We ran hybrid DFT (HSE06) on Ba₂CoPtN in P4/mmm (remark: not the ground state; doubtful; without LO-TO splitting) and found that its ω_max(Γ) is 806 cm⁻¹.
When Ga₅P₂As₃ in I-4m2 (using the In₅P₂As₃ cell parameters) is calculated with B3PW91 (remark: doubtful: the run may have ended in a false, metastable or unconverged electronic or spin state), the calculated electronic band gap is 0.42 eV. Experimentally, unstrained GaAs0.6P0.4 (alloy, F-43m) has a band gap of 1.91 eV (300 K).
When FeCoPt in Pnma is calculated with PET-OMat-S (machine-learned potential), the compression modulus is 205 GPa.
We ran hybrid DFT (HSE06) on hexagonal tricobalt nitride (+1.6% (10-10) biaxial strain, out-of-plane dimension fixed) and found that its magnetic moment per atom is 1.00 μB per atom.
When Sc₄O in Cmce is calculated with MACE-MPA-0 (machine-learned potential), the compression modulus is 83 GPa.
We ran DFT (r2SCAN) on Hf₄CO in Pmmm and found that its density of states within about 0.4 eV of the Fermi energy is 0.407 states/eV per atom and its relative energy vs. I41md ordering is 11.35 meV atom⁻¹.
We ran MVS on Pd₃TeSSe₄ in P3m1 and found that its calculated electronic band gap is 0.00 eV.
We ran SCAN on Li₂PbNb₂O₇ in I4/mmm and found that its harmonic mean of the directional hole effective masses is 1.144 m0.